{"formula": "Ge2NiCl6", "sg": "P-3", "xc": "MS1", "remark": "doubtful: it includes the strain energy of another functional's geometry", "E_form [eV atom⁻¹]": -0.78}
{"formula": "L10 NiPt", "sg": "P4/mmm, no. 123", "xc": "LDA (VWN)", "net magnetic moment μ [μ_B/atom]": 0.45, "lab value": "Ni0.5Pt0.5 (alloy, Fm-3m): saturation moment per atom 0.22 μB (average moment per atom)"}
{"formula": "SnPtO4", "sg": "P2/m, no. 10", "xc": "r²SCAN", "unit cell dimension a [Å]": 4.627, "lattice parameter b [Å]": 3.206, "c-axis length [Å]": 4.676, "calculated density [g/cc]": 9.046, "mean NN distance [Å]": 2.015, "conventional unit cell angle β [deg]": 90.48}
{"formula": "Cu2SiS3", "sg": "Cmc21, no. 36", "xc": "GW (G0W0@r²SCAN)", "theoretical Eg [eV]": 1.98, "lab value": "Cu2SiS3 (Cc): band gap 2.56 eV (powder)"}